First-principles data

PBEsol predicts that ordered Mn2FeIn0.5Ga0.5 (space group #47) (fixed Mn4Fe2AlGa cell) has a magnetic moment per atom of 1.38 μB/atom.
mBEEF predicts that MgV2S4 (space group Fd-3m) has a magnetic moment per atom of 0.57 μB/atom.
AM05 gives MgNbFe2 (space group #225) a magnetic moment per atom of 0.19 μB/atom.
PBEsol gives CrV2CN2 (space group #69) (biaxial ε∥ = +0.5%, (001) plane) a magnetic moment per atom of 0.00 μB/atom.
In the lab, CoPt (P4/mmm) shows a net moment of 1.2 μB/atom. PBEsol gives fct CoPt (FM configuration) a magnetic moment per atom of 1.09 μB/atom.
LDA gives FePt2Zn (space group #123) a magnetic moment per atom of 0.83 μB/atom.
Experiment gives MnCo2Al (Fm-3m) a saturation moment per atom of 1.01 μB (L2_1 Heusler). LDA gives MnCo2Al (space group Fm-3m) a magnetic moment per atom of 1.00 μB/atom.
optPBE-vdW gives Co2Pd2Pt (space group I4mm) (on the lattice of Co2Pd2Ni) a magnetic moment per atom of 0.82 μB/atom.
PBEsol predicts that Ba2CoAuN2 (space group Pmmm) has a magnetic moment per atom of 0.00 μB/atom.
PBEsol predicts that Rh2Co (space group #12) (+1.5% axial strain in the [010] direction) (remark: doubtful) has a magnetic moment per atom of 0.81 μB/atom.
r2SCAN gives Er2CuO4 (space group I4/mmm) a magnetic moment per atom of 0.84 μB/atom.
LDA gives VFeNi2 (space group #123) (biaxial ε∥ = +1%, (001) plane) (remark: doubtful) a magnetic moment per atom of 0.22 μB/atom.
r2SCAN gives MnFeGe (space group #59) a magnetic moment per atom of 1.83 μB/atom.
r2SCAN predicts that RhCu (space group Pm-3m) has a magnetic moment per atom of 0.57 μB/atom.
HSE12s predicts that CrHfCN (space group #43) has a magnetic moment per atom of 0.72 μB/atom.
HSE06 predicts that CoNi2Ge (space group #123) has a magnetic moment per atom of 0.44 μB/atom.
HSE12s predicts that MnCo3Fe2Ni2 (space group #115) (remark: not the ground state) has a magnetic moment per atom of 2.08 μB/atom.
As measured, unstrained EuSe2 (tetragonal, I4/mcm) has a saturation moment per atom of 2.333 μB (single crystal, in a saturating field, 2 K, isothermal magnetisation). HSEsol predicts that europium diselenide (EuSe2) (space group #129) (fixed LaSe2 cell) has a magnetic moment per atom of 2.07 μB/atom.
r2SCAN predicts that Ag5CoAl4 (space group #123) has a magnetic moment per atom of 0.17 μB/atom.
vdW-DF2 predicts that CdCoO2 (space group #123) has a magnetic moment per atom of 0.74 μB/atom.
PBEsol+SOC gives Mn2PbAl (space group #123) (fixed Mn2GaAl cell) a magnetic moment per atom of 0.64 μB/atom.
r2SCAN gives MnCo2Pt5 (space group #65) a magnetic moment per atom of 1.10 μB/atom.
PBEsol+SOC predicts that GdPd2Si2 (space group #139) has a magnetic moment per atom of 1.40 μB/atom.
PBEsol predicts that CoV (space group #221) has a magnetic moment per atom of 0.91 μB/atom.
SCAN+rVV10 predicts that VW3O8 (space group #71) (-3.6% axial strain in the [001] direction) has a magnetic moment per atom of 0.07 μB/atom.
PBEsol gives MnCo7 (space group I4/mmm) a magnetic moment per atom of 1.88 μB/atom.
r2SCAN gives AgVI4 (space group #5) a magnetic moment per atom of 0.00 μB/atom.
LDA predicts that UPt4B (space group #191) (biaxial ε∥ = +1%, (11-20) plane) has a magnetic moment per atom of 0.34 μB/atom.
PBEsol+SOC predicts that NdScSb (space group I4/mmm) has a magnetic moment per atom of 1.60 μB/atom.
BEEF-vdW gives Co7Si (space group Fm-3m) a magnetic moment per atom of 1.24 μB/atom.
HSE06 predicts that NpGa2 (space group Fd-3m) has a magnetic moment per atom of 1.40 μB/atom.
r2SCAN predicts that SrMnSb2 (space group #129) (biaxial ε∥ = +0.75%, (001) plane) has a magnetic moment per atom of 0.00 μB/atom.